Calculated properties

When Cu2HgSnSe2STe [Cm] is calculated with HISS, the volume is 25 A^3/atom.
We ran MS-PBEl on RbF2 [I4/mmm] (+2% uniaxial strain along [100]) and found that its volume is 22 A^3/atom.
We ran r2SCAN+SOC on Ta2W4Mo [R-3m] and found that its volume is 16 A^3/atom.
When Ag2P [Fm-3m] is calculated with HISS, the volume is 19 A^3/atom.
We ran LDA on VMoNbS6 [Cm] (+2% biaxial strain in the (001) plane) and found that its volume is 17 A^3/atom.
When GaB2As2Sb [Imm2] is calculated with GGA-PBEsol, the volume is 18 A^3/atom.
When CaPdAl6 [P4/mmm] (-1.6% biaxial strain in the (001) plane) is calculated with MACE-MPA-0 (machine-learned potential), the volume is 19 A^3/atom.
Measurements on Sc2GeO5 (C2/c) find a volume of 12.69 Å³/atom (diffraction). When Sc2GeO5 [Cmc21] is calculated with r²SCAN, the volume is 12 A^3/atom.